Computed values

Al2GaCu2 (P3m1, No. 156), at a pressure of 8 GPa | LAK | calculated VBM–CBM gap 0.00 eV
Ir2Pt2GeSi3 (Pm, No. 6) | MACE-MPA-0 (machine-learned potential) | polycrystalline shear modulus in the Voigt-Reuss-Hill approximation 79.65 GPa | Young's modulus (Voigt–Reuss–Hill average) 209.9 GPa
PbCsBr2Cl (P4/mmm, No. 123), biaxially strained by -1% in the (110) plane | AM05 | softest optical mode frequency at q = 0 (negative if unstable) -50.03 cm^-1
trigonal Se (P3121) | LDA | calculated VBM–CBM gap 0.77 eV [expt.: band gap = 1.8 eV (0 K)]
AlCu (P-6m2), -1% uniaxial strain along [1-100] | PBEsol | strain averaged over the two transverse directions 0.393 %
MgKSb (P4/nmm, No. 129), biaxially strained by -3% in the (001) plane | LDA | volume 28.8 Å³ per atom [expt.: unstrained MgKSb (P4/nmm): volume = 31.65 Å³/atom (diffraction)]
antifluorite Li2Te (Fm-3m) | r2SCAN+D3(BJ) | B0 28 GPa
PtTiSi (Pnma, No. 62), biaxially strained by -0.8% in the (001) plane | PBE | strain energy 1.994 meV per atom | mean in-plane stress σ∥ (positive = tensile) -2.699 GPa
antifluorite distrontium silicide | r2SCAN | B0 31 GPa
Al2MoKF6 (Fm-3m, No. 225) | MACE-MPA-0 (machine-learned potential) | volume 20.1 Å³ per atom
ordered Sc0.75Al0.25N (C2/m, No. 12), at a pressure of 6 GPa | r2SCAN | volume 10.4 Å³ per atom
GaCu2InO4 (P2/m) | PBE | formation energy per atom -1.20 eV/atom
Al2Mo3Nb3 (Pmm2, No. 25) | WC | density of states within about 0.2 eV of the Fermi energy 0.918 states/eV per atom
nickel sulphide (NiS) (P42/mmc, No. 131) | PBE | volume 16.1 Å³ per atom [expt.: NiS (R3m): volume = 14.02 Å³/atom (diffraction)]
MoNb3N4 (Pmm2, No. 25), uniaxially strained by +1.5% along [010] | PET-OMat-S (machine-learned potential) | volume 10.9 Å³ per atom
cubic double perovskite Sr2MnWO6 (Fm-3m) | r2SCAN | largest single-site spin moment (m_max) 4.448 μB [expt.: Sr2MnWO6 (P21/c): ordered moment = 4.54 μB (for Mn, 2.4 K, neutron powder diffraction)]